We ran r2SCAN on CN2NbTi2 (I4mm) and found that its calculated band gap is 0.00 eV. When AlGa2N3 (P3m1) is calculated with PBE0@PBE, the calculated band gap is 4.29 eV. In experiments on AlGa2N3 (alloy, P63mc), the band gap is 4.09 eV (film, photoluminescence peak). We ran GFN1-xTB (tight binding) on wurtzite GeSi and found that its calculated band gap is 0.46 eV. When Si0.5Ge0.5 (alloy, amorphous) is measured, the optical gap is 1.45 eV (film, hydrogenated a-Si,Ge:H, about 50 at.% Ge, glow discharge, Tauc plot). When InN2Sc (R3m) is calculated with HSEsol, the calculated band gap is 2.26 eV.